First-principles data

In experiments on CdS (F-43m), the volume is 24.81 Å³/atom (diffraction). When CdS (R3m) is calculated with DFT-r2SCAN, the cell volume per atom is 25.4 Å³ per atom.
Experiment gives BiAsO4 (P21/c) a volume of 13.35 Å³/atom (diffraction). We ran DFT-PBEsol on BiAsO4 (Pbcn, #60) and found that its cell volume per atom is 13.1 Å³ per atom.